ideal beta-cristobalite GeO2
functional: DFT-LDA
static k value: 6
measured: GeO2 (phase not stated): static permittivity = 7.44 (in the basal plane, 298 K, infrared)

rock-salt CsH
functional: DFT-LDA
static k value: 9

glaserite-type K3NaSe2O8 in P-3m1, -3% uniaxial strain along [1-100]
functional: r2SCAN meta-GGA
static k value: 8

Li2O in Fm-3m
functional: DFT (PBE)
static k value: 8
measured: static permittivity = 6 (at 7-15 GHz, before irradiation, microwave cavity perturbation)

NaH in Fm-3m
functional: PBE+D3(BJ)
static k value: 9

ZrNF in F-43m
functional: DFT (PBEsol)
remark: doubtful
static k value: 35

Mg4SeTe3 in P3m1, +1.5% (0001) biaxial strain
functional: DFT (PBE)
static k value: 8

beta-Ge3N4 in P6_3/m, +3% (0001) biaxial strain
functional: r2SCAN meta-GGA
static k value: 10
measured: Ge3N4 (amorphous): static permittivity = 8 (film, vapor deposited, average over growth temperatures)

stishovite (SiO2), at 4 GPa
functional: DFT (PBEsol)
static k value: 10
measured: SiO2 (amorphous, vitreous silica) at ambient pressure: static permittivity = 3.8 (293 K)

wurtzite AlN in P63mc
functional: DFT-LDA
static k value: 8
measured: static permittivity = 8.8 (wurtzite)

Mg2Cd2CaZnS6 in Cm
functional: r2SCAN meta-GGA
static k value: 8

cubic antiperovskite Na3OCl
functional: DFT (PBEsol)
static k value: 16

BaHF in F-43m
functional: DFT-LDA
static k value: 9

GeSiO4 in Cmmm, +2% (001) biaxial strain
functional: DFT (PBEsol)
static k value: 14

wurtzite GaN in P63mc, at 16 GPa
functional: DFT (PBEsol)
static k value: 9
measured: GaN (hexagonal, P63mc) at ambient pressure: static permittivity = 9 (298 K)

AlGaZnSe4 in I-4
functional: DFT (PBEsol)
static k value: 10

CdI2-type HfSe2
functional: PBE+D3(BJ)
static k value: 43
measured: static permittivity = 38.2 (in the basal plane, infrared reflectivity)

AlB2N3 in P6_3mc, -0.5% (0001) biaxial strain
functional: DFT-LDA
static k value: 9

Si2N2O in Cmc21, +2.4% uniaxial strain along [010], other dimensions held
functional: DFT (PBE)
static k value: 6
measured: Si2N2O (Cmc21): static permittivity = 6.1 (ceramic, sintered with lithium oxide additive)

TiBaO3 in Amm2, -1.6% (001) biaxial strain
functional: DFT (PBEsol)
static k value: 60
measured: unstrained TiBaO3 (orthorhombic, Amm2): static permittivity = 800 (213 to 268 K, approximate, below 1e8 Hz)

Al2GaB2N5 in R3m, -3.6% [0001] uniaxial strain
functional: DFT (PBE)
static k value: 11

Al3P2As in P3m1
functional: DFT (PBE)
static k value: 11

CuAu-ordered GaAlAs2 in P-4m2
functional: DFT-LDA
remark: doubtful
static k value: 13

ZrO2 in Ccce, at the lattice parameters of TiO2
functional: DFT (PBEsol)
static k value: 30
measured: ZrO2 (phase not stated): static permittivity = 25 (gate dielectric)

InAlO3 in R32, on the lattice of InGaO3
functional: DFT (PBE)
static k value: 17

Zn6S5Se in P3m1
functional: DFT (PBEsol)
static k value: 9

Al6P4SbAs in Cm
functional: DFT (PBEsol)
remark: doubtful
static k value: 11

orthorhombic SiS2
functional: r2SCAN+D4
static k value: 5

AlCl3 in C2/m
functional: PBE+D3(BJ)
static k value: 6

wurtzite AlSb, -0.75% (0001) biaxial strain
functional: DFT (PBEsol)
remark: doubtful
static k value: 13
measured: unstrained AlSb (F-43m): static permittivity = 12.04

ScLaO3 in P3m1
functional: DFT-LDA
static k value: 22
measured: ScLaO3 (Pnma): static permittivity = 30 (298 K)

TiSi2C3 in P6_3mc
functional: DFT (PBEsol)
remark: doubtful
static k value: 17